Calculations on W7Ta (space group P-4m2, #115) with EAM (force field) yield a polycrystalline shear modulus in the Voigt-Reuss-Hill approximation of 125.2 GPa, a Hill-averaged Young's modulus of 323.5 GPa, a c11 of 484.8 GPa, a c12 of 138.7 GPa, a c13 of 143.1 GPa and a c33 of 510.4 GPa.
With PET-OMat-S (machine-learned potential), we obtain for LaNdBi2 (space group R-3m, #166) a formation energy of -0.99 eV/atom.
Calculations on InGa4BN6 (space group Cm, #8) with GFN1-xTB (tight binding) yield a wavenumber of the lowest-lying optical phonon at the Brillouin zone centre (negative if imaginary) of -390.9 cm-1.
Calculations on Rb2AgInBr6 (space group Fm-3m, #225) with GGA-PBEsol yield an atomic volume of 32.0 A^3/atom.
With PBE+D3(BJ), we obtain for AuAlCl2Br2 (space group Cm, #8) a me* of 0.25 m0.
With GGA-PBEsol, we obtain for Pb2ZrTiO6 (space group P4mm, #99) a polycrystalline shear modulus in the Voigt-Reuss-Hill approximation of 45.49 GPa, a Hill-averaged Young's modulus of 120.4 GPa, a c11 of 247.0 GPa, a c12 of 81.13 GPa and a c13 of 83.63 GPa. Experiment gives PbZr0.5Ti0.5O3 (alloy) a shear modulus of 30 GPa (ceramic, sample possibly porous).
Calculations on PHF2 (space group P2_12_12_1, #19) (+2% biaxial strain parallel to (001), zero out-of-plane strain) with PBE0@PBE yield a calculated minimum direct energy gap of 5.155 eV.
With GGA-PBE, we obtain for Au2Ni3Sn2 (space group Cm) (-0.8% uniaxial strain along [010]) an atomic volume of 17.0 A^3/atom.
Calculations on Cd2SnGeO6 (space group R3, #146) (under biaxial strain of -0.5% in the (0001) plane) with PBE+D3+SOC yield a directionally averaged hole effective mass (harmonic mean) of 1.992 m0.
Calculations on Ca2OF2 (space group Cmmm, #65) (lattice parameters set to Sr2OF2 values) with r²SCAN (remark: doubtful) yield a directionally averaged hole effective mass (harmonic mean) of 3.401 m0.
With r²SCAN+D3(BJ), we obtain for Mg2SiO4 (space group P-3m1, #164) (under biaxial strain of +3% in the (10-10) plane) (remark: without LO-TO splitting) an ω_max(Γ) of 943 cm-1. When unstrained Mg2SiO4 (spinel, Fd-3m) is measured, the highest zone-centre phonon is 837 cm⁻¹ (powder, micro-Raman).
With r²SCAN+D3(BJ), we obtain for Hg3S2Te (space group C2, #5) (P1 site ordering, fraction of unlike pairs = 13%) a directionally averaged hole effective mass (harmonic mean) of 0.850 m0.
Calculations on Ge5Si3 (space group Pmm2) (+1.5% uniaxial strain along [100], other dimensions held) with Tersoff (force field) yield an E(ε) − E(0) of 2.511 meV/atom and a uniaxial stress σ (positive in tension) of 2.454 GPa.
With GGA-PBE, we obtain for D022 TaPd3 (space group I4/mmm, #139) a unit cell dimension a of 3.928 Å, a c of 8.064 Å, a D_calc of 13.35 g/cm3 and a ⟨dNN⟩ of 2.778 Å. Measurements on it find a = 3.88, c = 7.978 Å (diffraction).
With r²SCAN, we obtain for GeHfO4 (space group P-42_1m, #113) a me* of 0.48 m0.
With RPBE, we obtain for KLaIrO4 (space group I4mm, #107) a N(E) within ~0.2 eV of EF of 0.528 states/eV per atom.